Simulation summary

BEEF-vdW predicts that Ba3ZnAlSn2 (Imm2) has a formation energy of -0.52 eV/atom.

MS1 gives Co3Al2Si (P-3m1) (remark: doubtful: it includes the strain energy of another functional's geometry) a formation energy of -0.64 eV/atom.

PET-MAD-S 1.6 (machine-learned potential) predicts that In$_{2}$PAs (P4/mmm) has a formation energy of -0.11 eV/atom.

rVV10 predicts that Na$_{2}$BaSiSe$_{4}$ (I$\bar{4}$2m) has a formation energy of -1.17 eV/atom.

PET-OMat-S (machine-learned potential) gives CoFe$_{2}$Se$_{4}$ (cobalt iron selenide) (C2/m) a formation energy of -0.24 eV/atom.

SCAN predicts that Mg$_{3}$TaAu$_{4}$ intermetallic (P4/mmm) has a formation energy of -0.58 eV/atom.

rMS-RPBEl predicts that FePt intermetallic (R$\bar{3}$m) has a formation energy of -0.19 eV/atom. Experimentally, FePt (P4/mmm) has a formation enthalpy of -46 kJ/mol (high-temperature direct synthesis calorimetry).

AM05 predicts that HfTiW$_{2}$Si$_{4}$ (hafnium titanium tungsten silicide) (Pmmm) (remark: doubtful: it includes the strain energy of another functional's geometry) has a formation energy of -0.28 eV/atom.

rMS-RPBEl gives GaCdBi$_{2}$ intermetallic (Fm$\bar{3}$m) a formation energy of 0.12 eV/atom.

TM gives LaAu$_{4}$Ga$_{3}$ intermetallic (P4/mmm) (remark: doubtful: the cell isn't fully relaxed) a formation energy of -0.43 eV/atom.

r2SCAN+rVV10 predicts that K$_{3}$NaNb$_{4}$O$_{12}$ (potassium sodium niobium oxide) (Im$\bar{3}$m) has a formation energy of -2.86 eV/atom.

PBEsol gives Mg2NiO3 (Immm) a formation energy of -2.11 eV/atom.

TM gives AgAlO2 (Pna21) (remark: doubtful: it includes the strain energy of another functional's geometry) a formation energy of -1.92 eV/atom.

vdW-DF-C09 predicts that CoZn2Ge (P63/mmc) (remark: doubtful: it includes the strain energy of another functional's geometry) has a formation energy of -0.16 eV/atom.

revTPSS predicts that TiCo2B4 (Immm) (remark: doubtful: it includes the strain energy of another functional's geometry) has a formation energy of -0.69 eV/atom.

PBEsol gives Hf$_{3}$ZrC$_{2}$ (hafnium zirconium carbide) (R$\bar{3}$m) a formation energy of -0.70 eV/atom.